formula & space group & case & measured & method & remark & average volume per atom [Å^3/atom] \\
\hline
zinc-blende SnC & - & +1.6% axial strain in the [110] direction & - & PBEsol+D3(BJ) & - & 15.7 \\
chalcopyrite MgSiN2 & - & (001)-plane biaxial strain: -1.2% & - & r2SCAN & - & 10.5 \\
BiTaO4 & I41/amd & - & BiTaO4 (Pnna): volume = 13.72 Å³/atom (diffraction) & PBEsol & - & 15.7 \\
ZrTe2 & P-3m1 & at 4 GPa & - & PBE+D3(BJ) & - & 26.0 \\
PbPd2Y2 & P4/mbm & - & volume = 21.95 Å³/atom (diffraction) & r2SCAN & - & 22.5 \\
ordered VSi0.5Ge0.5 & Pmmm & - & - & PET-OMAD-S (machine-learned potential) & - & 13.3 \\
Zn2Na2O3 & P21/c & - & volume = 12.91 Å³/atom (diffraction) & CHGNet 0.3.0 (machine-learned potential) & - & 13.4 \\
Au3In2Ag & C2/m & - & - & PET-OMAD-S (machine-learned potential) & doubtful: it relaxed to a cell whose proportions differ from the given one's by over 8% & 18.8 \\
Ni2Co2SiGe3 & Pm & - & - & MACE-MPA-0 (machine-learned potential) & - & 13.1 \\
Zn5SSe3Te & Imm2 & (001)-plane biaxial strain: +0.8% & - & RPBE & - & 26.1 \\
MoW2Ge2Si4 & Cm & -3% axial strain in the [010] direction & - & MACE-MPA-0 (machine-learned potential) & - & 13.9 \\
ordered Zn0.5Cd0.5Se & P3m1 & (0001)-plane biaxial strain: +1.2% & - & PBE & - & 26.9 \\
PtK2H6 & Fm-3m & - & - & PBE & - & 15.4 \\
Zn2Cd2MgTe5 & R3m & - & - & PBE & - & 33.2 \\
ReO3-type WO3 & - & -2% axial strain in the [110] direction & unstrained WO3 (P21/c): volume = 13.22 Å³/atom (diffraction) & PBEsol & - & 13.6 \\
AlGa5As5Sb & P3m1 & - & - & GFN1-xTB (tight binding) & - & 24.5 \\